We ran LDA on Ni3Ag3Al2 in Pmm2 (under biaxial strain of +2% in the (001) plane) and found that its electronic DOS in a window of about ±0.2 eV centered on the Fermi energy is 0.593 states/eV per atom, its strain energy is 6.562 meV/atom and its avg. in-plane stress (+ = tension) is 3.870 GPa.
We ran rev-vdW-DF2 on Al2NP in P-6m2 and found that its calculated energy gap is 0.40 eV.
We ran MACE-MPA-0 (machine-learned potential) on Li2PtPdZn4 in R-3m and found that its lowest q = 0 optical phonon frequency ν_opt (minus sign if imaginary) is 60.12 cm^-1.
We ran WC on CsRbSCl6 in P4/nmm and found that its average volume per atom is 27.6 Å^3/atom.
When TiBiFe2O6 in R3 (+2% biaxial strain in the (0001) plane) is calculated with PBEsol (remark: doubtful: the average over energy may be far from the value at the Fermi level itself, and can even change the other way), the electronic DOS in a window of about ±0.2 eV centered on the Fermi energy is 0.769 states/eV per atom.
We ran SevenNet-l3i5 (machine-learned potential) on Ti2NbCAs2 in P3m1 and found that its lowest q = 0 optical phonon frequency ν_opt (minus sign if imaginary) is 78.76 cm^-1.
We ran Tersoff (force field) on SiGe in Cm (-1.6% biaxial strain in the (010) plane) and found that its average volume per atom is 20.8 Å^3/atom.
When HfTiN2 in C2 is calculated with PET-OMat-S (machine-learned potential), the average volume per atom is 10.8 Å^3/atom.
Experimentally, unstrained Sr2GaTaO6 (I4/m) has a volume of 12.27 Å³/atom (298 K, diffraction). When strontium gallium tantalate (Sr2GaTaO6) in I4/m (-2% [001] uniaxial strain) is calculated with PBE, the average volume per atom is 12.6 Å^3/atom.
When HfPtSe3Te in P3m1 (under biaxial strain of -1% in the (0001) plane) is calculated with PBE+D3(BJ), the calculated energy gap is 0.00 eV.
As measured, SiC (6H, P63mc) at ambient pressure has a band gap of 3.0 eV (300 K). When silicon carbide (SiC) in P6_3/mmc (at 4 GPa) is calculated with vdW-DF2, the calculated energy gap is 0.63 eV.
We ran PBE on AlGa2PAs2 in Imm2 (remark: without LO-TO splitting) and found that its highest phonon wavenumber at q = 0 (without LO–TO splitting) is 403 cm^-1.
We ran PBEsol on GeSi2O6 in C222 (under biaxial strain of -1.6% in the (001) plane) and found that its average volume per atom is 14.4 Å^3/atom.
When ScAlN2 in Pna21 (-2.25% biaxial strain in the (100) plane) is calculated with r2SCAN, the static dielectric constant ε0 is 12.2.
When antifluorite lithium telluride (+2.25% [001] uniaxial strain) is calculated with PET-MAD-S 1.6 (machine-learned potential) (remark: without LO-TO splitting), the highest phonon wavenumber at q = 0 (without LO–TO splitting) is 290 cm^-1.
When NaH2AlCO5 in Imma (-1% [001] uniaxial strain) is calculated with PBEsol, the distance from sodium to the furthest atom in its first coordination sphere is 2.455 Å and the ⟨ε⊥⟩ is 0.376 %.
We ran PBE on WMo3N2 in P-4m2 (ordered, space group P-4m2, 50% unlike pairs) and found that its electronic DOS in a window of about ±0.4 eV centered on the Fermi energy is 0.628 states/eV per atom.
We ran PBEsol on NbNiGe2Si2 in C2 (at 10 GPa) and found that its a is 4.594 Å, its cell parameter along the b axis is 8.024 Å, its cell length c is 4.940 Å, its ρ is 7.167 g/cm³, its mean nearest-neighbour distance is 2.575 Å and its shortest bond length from Ge to its first coordination sphere is 2.574 Å.
When Si4C3Ge in P-43m is calculated with r2SCAN, the lowest q = 0 optical phonon frequency ν_opt (minus sign if imaginary) is 216.4 cm^-1.
We ran LDA on MoReS2Se2 in P-6m2 (under biaxial strain of -1% in the (0001) plane) and found that its electronic DOS in a window of about ±0.2 eV centered on the Fermi energy is 0.406 states/eV per atom.
We ran PBE on In2PSb in R3m and found that its average volume per atom is 31.3 Å^3/atom.
We ran PBE on HfTi3O8 in Immm and found that its distance from hafnium to the furthest atom in its first coordination sphere is 2.083 Å.
When AgAl7 in R-3m is calculated with EAM (force field), the average volume per atom is 16.6 Å^3/atom.
We ran PBE on La2Mn3Al9 in Cmcm and found that its formation energy from the elements is -0.30 eV/atom.